{"formula": "GaAl2Bi3", "sg": "Imm2", "xc": "r2SCAN+SOC", "V/N [Å3/atom]": 32}
{"formula": "TiSiC2", "sg": "P-4m2", "xc": "MACE-MPA-0 (machine-learned potential)", "V/N [Å3/atom]": 12}
{"formula": "antifluorite Rb2O", "xc": "DFT (r2SCAN)", "V/N [Å3/atom]": 26, "experiment": "volume = 25.52 Å³/atom (diffraction)"}
{"formula": "K3Bi3Te2SSe3", "sg": "Cm", "xc": "PET-MAD-S 1.6 (machine-learned potential)", "V/N [Å3/atom]": 32}
{"formula": "Pb3ZnS3Te", "sg": "Pm", "xc": "HISS", "V/N [Å3/atom]": 32}
{"formula": "TaHfMoRh", "sg": "P4mm", "xc": "hybrid DFT (HSE06)", "V/N [Å3/atom]": 17}
{"formula": "BeTe", "sg": "F-43m", "xc": "vdW-DF3-opt1", "V/N [Å3/atom]": 22}
{"formula": "Li2PbF6", "sg": "P-31m", "xc": "revTPSS", "V/N [Å3/atom]": 11}
{"formula": "Ta7Mo", "sg": "Cmmm", "case": "-1.6% equibiaxial strain in (010)", "xc": "PET-OMat-S (machine-learned potential)", "V/N [Å3/atom]": 18}
{"formula": "ordered HgSe0.25Te0.75", "sg": "R3m", "xc": "DFT (r2SCAN)", "V/N [Å3/atom]": 34}
{"formula": "NbAsS", "sg": "Immm", "case": "uniaxially strained by +3% along [001]", "xc": "hybrid DFT (HSE06)", "V/N [Å3/atom]": 17}
{"formula": "Rh3Sn", "sg": "I4/mmm", "xc": "HISS", "V/N [Å3/atom]": 15}